Computed values

We ran DFT (PBEsol) on InB3N4 (Cm) and found that its a-axis length is 6.601 Å, its b-axis length is 2.631 Å, its c is 9.631 Å, its density is 4.131 g/cm^3, its average nearest-neighbor distance is 1.540 Å and its β (conventional cell) is 102.2 degrees.

We ran DFT (r2SCAN) on Ta2Co (I4/mcm) and found that its a-axis length is 6.085 Å, its c is 4.967 Å, its density is 15.20 g/cm^3, its average nearest-neighbor distance is 2.560 Å, its minimum distance from Co to its nearest neighbors is 2.484 Å and its longest center-to-vertex distance in the Co coordination polyhedron is 2.598 Å. Measurements on it find a = 6.116, c = 4.969 Å (diffraction).

We ran DFT (r2SCAN) on monoclinic Nb2BiS6 (No. 12) (-1% biaxial strain parallel to (001)) and found that its a-axis length is 11.49 Å, its b-axis length is 4.778 Å, its c is 8.432 Å, its density is 4.647 g/cm^3, its average nearest-neighbor distance is 2.450 Å and its minimum distance from Nb to its nearest neighbors is 2.394 Å.

We ran hybrid DFT (HSE06) on sillenite Bi12TiO20 and found that its a-axis length is 10.23 Å, its density is 8.921 g/cm^3 and its average nearest-neighbor distance is 2.046 Å. As measured, it has a = 10.175 Å and a density of 9074 kg/m³.

When monoclinic InAl5Sb6 (No. 6) (+0.5% biaxial strain parallel to (001)) is calculated with DFT (PBEsol), the a-axis length is 7.660 Å, the b-axis length is 4.428 Å, the c is 10.74 Å, the density is 4.468 g/cm^3, the average nearest-neighbor distance is 2.679 Å and the minimum distance from Sb to its nearest neighbors is 2.654 Å.

When rhombohedral Pd2Se3 (No. 166) (at 2 GPa) is calculated with r2SCAN+rVV10, the a-axis length is 3.688 Å, the c is 23.59 Å, the density is 8.065 g/cm^3, the average nearest-neighbor distance is 2.518 Å, the minimum distance from Pd to its nearest neighbors is 2.483 Å and the longest center-to-vertex distance in the Pd coordination polyhedron is 2.659 Å.

We ran DFT (r2SCAN) on monoclinic Ir2Ga5 (No. 15) ([010] axis strained uniaxially by -1%) and found that its a-axis length is 13.14 Å, its b-axis length is 4.730 Å, its c is 7.488 Å, its density is 10.79 g/cm^3, its average nearest-neighbor distance is 2.506 Å and its minimum distance from Ga to its nearest neighbors is 2.464 Å.

When SnSeTe (C2/m) (-1% biaxial strain in the (100) plane) is calculated with DFT (PBEsol), the a-axis length is 13.31 Å, the b-axis length is 4.018 Å, the c is 7.017 Å, the density is 6.585 g/cm^3, the average nearest-neighbor distance is 2.841 Å and the minimum distance from Te to its nearest neighbors is 2.967 Å.